First-principles data

Crystal & Symmetry & System & experiment & Method & Result \\
\hline
CdCaCl4 & - & 2D form & - & DFT-PBE & electron affinity (EA) 4.0 eV \\
B12PbSn & P4/mmm & - & - & HSE06@PBE & computed E_gap 1.4 eV \\
orthorhombic GeSi9 & #44 & [100], [001] shear strain component = +2.25% & - & GFN1-xTB (tight binding) & strain energy 2.021 meV/atom; shear stress 1.271 GPa \\
orthorhombic InS & #58 & - & volume 23.29 Å³/atom (diffraction) & DFT-r2SCAN & average volume per atom 25 Å^3/atom \\
ScYAl2O6 & R3 & - & - & MACE-MPA-0 (machine-learned potential) & bulk modulus B0 177 GPa \\
rutile WO2 & P42/mnm & - & WO2 (P21/c): volume 11.09 Å³/atom (diffraction) & PBE+U & average volume per atom 11 Å^3/atom \\
Al2Pt & I4/mcm & - & Al2Pt (Fm-3m): formation enthalpy -252 kJ/mol (quoted from the de Boer and Pretorius compilations) & DFT-r2SCAN & ΔEf -0.7 eV atom⁻¹ \\
hexagonal LiAg3 & #194 & - & - & DFT-r2SCAN & ΔEf -0.1 eV atom⁻¹ \\
cubic RuSi & #216 & - & - & PET-OMAD-S (machine-learned potential) & average volume per atom 18 Å^3/atom \\
cubic GeSi7 & #215 & - & - & DFT-PBE & reciprocal of the direction-averaged inverse hole effective mass 0.203 m_0 \\
CsCl-type LiAu & - & - & - & DFT (LDA) & DOS within ~0.2 eV of EF 0.255 states/eV per atom; Fermi velocity averaged over the Fermi surface 10.71 10⁵ m/s \\
tetragonal PbTiO3 & #99 & uniaxially strained by +1.6% along [110], zero transverse strain & - & DFT-PBEsol & average nearest-neighbour interatomic distance 2.003 Å; minimum distance from Pb to its nearest neighbors 2.508 Å; longest center-to-vertex distance in the Pb coordination polyhedron 2.829 Å \\